tetragonal titanium molybdenum carbide TiMoC [#109] by DFT-r2SCAN -> elastic tensor component C33 277.1 GPa, elastic tensor component C44 97.63 GPa, direction-averaged Drude plasma frequency 2.936 eV, intraband plasma frequency ωp (E ∥ ab) 3.141 eV, ħω_p,c 2.473 eV, direction-averaged resistivity scaling figure of merit (ρ0λ) 14.52 10⁻¹⁶ Ω m²
GaAlSb2 [P-4m2] by DFT-PBEsol -> hole conductivity effective mass (directional harmonic mean) 0.092 m0, Voigt–Reuss–Hill shear modulus 30.02 GPa, modulus of elasticity (Hill average) 75.74 GPa, elastic tensor component C11 98.38 GPa, elastic tensor component C12 21.58 GPa
tetragonal potassium palladium bromide K2PdBr4 [#123] by DFT (LDA) -> formation enthalpy -1.41 eV atom⁻¹; vs measured: formation enthalpy -938.1 kJ/mol (298.15 K, National Bureau of Standards selected thermochemical value)
tetragonal ordered Mg0.5Hg0.5S [#115], +2% equibiaxial strain in (001) by DFT-PBE -> average volume per atom 25.1 A^3/atom